DFT results

compound; space group; functional; average volume per atom [Å³ per atom]; observed
Na6Mn2C2AsPO14; Pm; PBEsol; 12.3; -
YScInAlO6; R3; PBE; 12.0; -
niccolite (NiAs); -; SevenNet-0 (machine-learned potential); 14.4; volume 14.07 Å³/atom (diffraction)
LiFeN; P63mc; PBEsol; 10.5; -
In9Al2GaTe3Se9; P31m; PET-OMAD-S+D3(BJ) (machine-learned potential); 27.8; -
Na2TaNbO6; Fm-3m; PBE; 12.6; -
3C-GaP; -; LDA; 19.9; volume 20.24 Å³/atom (diffraction)
Ga2Al2NAsP2; Pm; PBE; 19.0; -
corundum-type In2O3; R-3c; LDA; 12.6; volume 12.61 Å³/atom (diffraction)
PdSe2; Pa-3; PET-OMAD-S (machine-learned potential); 19.4; PdSe2 (Pbca): volume 21.20 Å³/atom (diffraction)
Ta2TiC3; Immm; PET-MAD-S 1.6 (machine-learned potential); 10.8; -
TaNbSe5; P2/m; PET-MAD-S 1.6 (machine-learned potential); 30.5; -